Calculated properties

RbIn2Br6 (P-4) | r²SCAN+rVV10 | formation energy per atom: -1.19 eV/atom
PtPdCr (P4/mmm, No. 123) | GGA-PBE | crystal density: 13.32 g/cm^3 | energy above the convex hull of competing phases: 0 meV/atom | cohesive energy of the solid: 4.68 eV/atom | Fermi-level density of states: 1.12 per eV per atom
LiScCl3 (Fddd) | r²SCAN | V/N: 21.0 Å³/atom
hexagonal lithium cadmium borate | GGA-PBE | calculated smallest direct band-gap energy Eg,dir: 2.45 eV
MnBeSiO₄ (Pc, No. 7) | r²SCAN+U | net magnetic moment μ: 0.00 Bohr magnetons per atom
SnMn₃Ca₃Ge₂ (P6̄2m, No. 189) | r²SCAN | largest atomic magnetic moment: 4.21 μ_B | saturation magnetisation μ_0M_s: 0.29 T | Fermi-level spin polarization magnitude: 7 % | energy of the lowest non-ferromagnetic order relative to the ferromagnetic state: -124.8 meV per magnetic atom
Rh₂AcP₂ (I4/mmm, No. 139) | r²SCAN | V/N: 18.8 Å³/atom
La3Mn2As2F7 (Amm2) | r²SCAN+U | V/N: 17.4 Å³/atom
Fe₅V₂ (P6/mmm, No. 191) | GGA-PBE | largest atomic magnetic moment: 1.52 μ_B | saturation magnetisation μ_0M_s: 0.02 T | Fermi-level spin polarization magnitude: 27 %
P₂O₂F₄ (Cc, No. 9) | r²SCAN+D4 | net magnetic moment μ: 0.00 Bohr magnetons per atom
InTlBr₂ (R3̄m, No. 166) | AFQMC on cohesion (with the RPA's size correction) | AFQMC cohesive energy: 2.83 eV/atom | relative correlation contribution to the cohesive energy: 41 %
K₂BeF₄ (potassium tetrafluoroberyllate) (I4̄, No. 82) | HSE | calculated bandgap: 8.15 eV
NaVWCl6 (P312), element: W | PBEsol+U+V | mean linear-response U: 2.91 eV | metal–ligand Hubbard ⟨V⟩ (LR): 0.16 eV | fraction of d character at the top of the valence band in PBEsol+U+V: 62 %
PdHgF₆ (R3̄m, No. 166) | DFT-LDA | net magnetic moment μ: 0.00 Bohr magnetons per atom
HfGeTe (P4/nmm, No. 129), non-spin-polarized | GGA-PBE | V/N: 24.1 Å³/atom; vs measured: HfGeTe (P4/nmm): volume = 21.22 Å³/atom (diffraction)
AgTbBaS₃ (C2/m, No. 12) | HSE (remark: 4f levels left out) | calculated bandgap: 1.77 eV